Within r2SCAN, fcc cobalt metal is found to have a DOS near E<sub>F</sub> (about ±0.2 eV) of 0.659 states/eV per atom, a ⟨v<sub>F</sub>⟩ of 5.423 10⁵ m/s, a spin polarisation near the Fermi level of -60.55 %, a Hill shear modulus of 106.7 GPa, an isotropic Young's modulus in the Voigt–Reuss–Hill (VRH) scheme of 274.0 GPa and a C<sub>11</sub> of 286.1 GPa. Experimentally, Co (Fm-3m) has a Young's modulus of 199.7 GPa (β (fcc), 298 K) and a C11 of 225 GPa (298 K). Experimentally, Co (P63/mmc) has a shear modulus of 80 GPa (298 K). Within PBE, YGaAlN<sub>3</sub> (P3m1) is found to have a ρ<sub>calc</sub> of 4.674 g/cm3, a mean distance to the closest neighbouring atom of 1.981 Å, a cell parameter a of 3.365 Å, a unit-cell parameter c of 16.49 Å and a mean distance d<sub>avg</sub> of the 4 nearest atoms from the Y site of 2.194 Å. An ultrathin sheet of ordered Hf<sub>0.8</sub>Zr<sub>0.2</sub>S<sub>2</sub> (uniaxially strained in-plane by +1%, normal to a shortest lattice vector) was studied in PBE, where its ionization potential (IP) equals 6.38 eV. Within PBE, Zr<sub>3</sub>Ge<sub>3</sub>N<sub>8</sub> (R-3m) is found to have a wavenumber of the lowest-lying optical phonon at the Brillouin zone centre (negative if imaginary) of -76.52 1/cm. Within PBE, Nb6Cr4Fe7C5 (C2/m) is found to have a mean atomic volume of 11.5 Å³/atom. SrPbTi<sub>2</sub>O<sub>6</sub> (P4mm) was studied in SevenNet-l3i5+D3(BJ) (machine-learned potential), where its wavenumber of the lowest-lying optical phonon at the Brillouin zone centre (negative if imaginary) equals 38.00 1/cm. NbWNiSi6 (I4mm) was studied in PET-OMat-S (machine-learned potential), where its wavenumber of the lowest-lying optical phonon at the Brillouin zone centre (negative if imaginary) equals 72.24 1/cm. Within RPBE, TiAl (P-6m2) (at 8 GPa) is found to have a DOS near E<sub>F</sub> (about ±0.2 eV) of 1.219 states/eV per atom and a ⟨v<sub>F</sub>⟩ of 2.991 10⁵ m/s. Within GFN1-xTB (tight binding), ordered CoGe<sub>0.25</sub>Si<sub>0.75</sub> (P2<sub>1</sub>) (uniaxial strain ε = +0.5% along [001]) is found to have a total energy per atom referenced to zero strain of 0.169 meV/atom and a longitudinal stress in uniaxial tension (+) or compression (−) of 0.903 GPa. K3AgCr2O8 (P-3m1) was studied in PBE (remark: doubtful), where its hole effective mass (harmonic mean over directions) equals 5.284 mₑ. GeZr<sub>2</sub>O<sub>6</sub> (C222) was studied in PBE, where its CBM effective mass equals 0.72 mₑ. AsGa<sub>2</sub>AlN<sub>4</sub> (P-4m2) (at p = 12 GPa) was studied in PET-OMat-S (machine-learned potential), where its mean atomic volume equals 11.6 Å³/atom. PdNiAu<sub>2</sub>Sn<sub>4</sub> (P-3m1) was studied in MACE-MPA-0 (machine-learned potential), where its Hill shear modulus equals 27.49 GPa, its isotropic Young's modulus in the Voigt–Reuss–Hill (VRH) scheme equals 74.49 GPa, its C<sub>11</sub> equals 112.1 GPa, its C<sub>12</sub> equals 76.11 GPa, its C<sub>13</sub> equals 58.41 GPa and its C<sub>33</sub> equals 162.0 GPa. ordered ScIn<sub>0.5</sub>Ga<sub>0.5</sub>S<sub>3</sub> (R3) was studied in vdW-DF-cx, where its C<sub>13</sub> equals 60.79 GPa, its C<sub>33</sub> equals 115.4 GPa, its C<sub>44</sub> equals 26.47 GPa, its VRH Poisson's ratio equals 0.353, its speed of sound (longitudinal, polycrystalline) equals 5.663 km/s and its transverse elastic wave velocity in the polycrystal equals 2.696 km/s. ordered Zr<sub>0.25</sub>Ti<sub>0.75</sub>Si<sub>0.75</sub>Ge<sub>0.25</sub> (Pm) was studied in PBEsol, where its DOS near E<sub>F</sub> (about ±0.2 eV) equals 0.294 states/eV per atom. Within LDA, ordered CuTlS<sub>0.5</sub>Se<sub>1.5</sub> (C2) is found to have a mean distance d<sub>avg</sub> of the 4 nearest atoms from the Tl site of 2.656 Å. CoAg (P-6m2) (-3.6% strain along [1-100], no Poisson relaxation) was studied in PBEsol, where its mean distance to the closest neighbouring atom equals 2.597 Å, its shortest center-to-vertex distance in the Ag coordination polyhedron equals 2.597 Å and its d<sub>max</sub> from Ag to its first coordination shell equals 2.711 Å. trigonal tellurium was studied in LDA, where its mean atomic volume equals 30.9 Å³/atom. As measured, it has a volume of 33.94 Å³/atom (diffraction). FeSi (F-43m) was studied in AM05, where its computed energy gap equals 0.00 eV. Experiment gives FeSi (P213) a band gap of 0.04 eV (approximate value, correlation-induced gap). Zn<sub>3</sub>S<sub>2</sub>Se (Cm) was studied in vdW-DF2, where its formation energy from the elements equals -0.96 eV per atom. Within LDA, TiSiO4 (P-421m) is found to have a CBM effective mass of 2.00 mₑ. Within PBE, CuNi4AlSe8 (F-43m) is found to have a ρ<sub>calc</sub> of 5.915 g/cm3, a mean distance to the closest neighbouring atom of 2.424 Å, a cell parameter a of 10.24 Å and a mean distance d<sub>avg</sub> of the 6 nearest atoms from the Ni site of 2.442 Å. monoclinic NiP2 (C2/c) (+0.8% biaxial strain in the (100) plane) was studied in LDA, where its mean atomic volume equals 14.0 Å³/atom. As measured, unstrained NiP2 (C2/c) has a volume of 14.50 Å³/atom (diffraction). Within LDA, bismuth sesquioxide (Fd-3m) is found to have a computed energy gap of 2.45 eV. Experimentally, Bi2O3 (α, monoclinic, P21/c) has a band gap of 2.85 eV.